First-principles data

We ran MACE-MPA-0 (machine-learned potential) on Nb<sub>5</sub>In<sub>11</sub> (space group P4mm) and found that its volume is 20.8 Å³/atom.
When ScYAl<sub>2</sub>O<sub>6</sub> (space group P-3m1) is calculated with LAK, the volume is 11.2 Å³/atom.
We ran rVV10 on NbPt<sub>4</sub>Se<sub>8</sub>Te<sub>2</sub> (space group P3m1) and found that its volume is 23.3 Å³/atom.
When C8H6Se2 (space group P21/c) is calculated with HSE06+D3, the volume is 12.7 Å³/atom.
When Ca<sub>2</sub>FeCuO<sub>4</sub> (space group C2/m) (at 4.5 GPa) is calculated with rigid-ion Morse (force field) (remark: doubtful: it relaxed to a cell whose proportions differ from the given one's by over 8%), the volume is 11.6 Å³/atom.
We ran GGA-PBEsol on Cr<sub>4</sub>CP<sub>3</sub> (space group C2) (at 12 GPa) and found that its volume is 10.1 Å³/atom.
When Hf4Zr2FeAs2 (space group Amm2) (-2% uniaxial strain along [010]) is calculated with GGA-PBEsol, the volume is 18.2 Å³/atom.
We ran SevenNet-0 (machine-learned potential) on RhFeNi2O6 (space group R3) (R3 order with 50% unlike pairs) and found that its volume is 10.5 Å³/atom.
We ran PET-OMat-S (machine-learned potential) on In5GaNAs5 (space group Cm) (at 2 GPa) and found that its volume is 25.1 Å³/atom.
When ScAgV<sub>2</sub>O<sub>7</sub> (space group C2) (-1.6% uniaxial strain along [100]) is calculated with HSE06 hybrid DFT, the volume is 13.8 Å³/atom.
We ran GGA-PBEsol on Ti<sub>5</sub>Mg<sub>3</sub> (space group Cmmm) and found that its volume is 18.0 Å³/atom.
We ran PET-MAD-S 1.6 (machine-learned potential) on Cu<sub>2</sub>TiSe<sub>2</sub>Te (space group Imm2) and found that its volume is 23.4 Å³/atom.
When YPt<sub>2</sub>P<sub>2</sub> (space group P4/nmm) is calculated with SevenNet-l3i5 (machine-learned potential), the volume is 17.2 Å³/atom.
When Rb<sub>2</sub>CaSe<sub>2</sub>O<sub>8</sub> (space group R-3m) (-1.5% biaxial strain in the (0001) plane) is calculated with HSE06 hybrid DFT, the volume is 15.7 Å³/atom.
When C<sub>14</sub>H<sub>14</sub>Cl<sub>2</sub>HgN<sub>2</sub>O (space group P-1) is calculated with HSE06+D3, the volume is 11.2 Å³/atom. When it is measured, the volume is 11.55 Å³/atom (293 K, diffraction).
When NiPt (space group P2/m) (+1% uniaxial strain along [001]) is calculated with GGA-PBEsol, the volume is 12.9 Å³/atom.
We ran SevenNet-l3i5 (machine-learned potential) on MgY<sub>2</sub>Ni<sub>4</sub>Si<sub>3</sub> (space group P-4m2) (+1.5% biaxial strain in the (110) plane) and found that its volume is 15.8 Å³/atom.
We ran HSE06 hybrid DFT on Ca<sub>2</sub>TaIr<sub>4</sub>Si<sub>3</sub> (space group P-4m2) and found that its volume is 17.4 Å³/atom.
We ran GGA-PBEsol on CGeSi3 (space group C2/m) (at 4 GPa) and found that its volume is 15.7 Å³/atom.
When LiYRhSb (space group F-43m) is calculated with HSE06 hybrid DFT, the volume is 17.9 Å³/atom.
We ran r2SCAN meta-GGA on Mg<sub>4</sub>Pd<sub>2</sub>GaAl (space group P-6m2) and found that its volume is 17.9 Å³/atom.
When Ta<sub>6</sub>CrOsRu<sub>4</sub> (space group Immm) (at 3 GPa) is calculated with PET-OMAD-S (machine-learned potential), the volume is 15.2 Å³/atom.
We ran GGA-PBEsol on MnW5 (space group Cmmm) (spins alternating (110) planes) and found that its volume is 14.9 Å³/atom.
When BeCd<sub>5</sub>S<sub>4</sub>Te<sub>2</sub> (space group P3m1) is calculated with MACE-MPA-0 (machine-learned potential), the volume is 27.3 Å³/atom.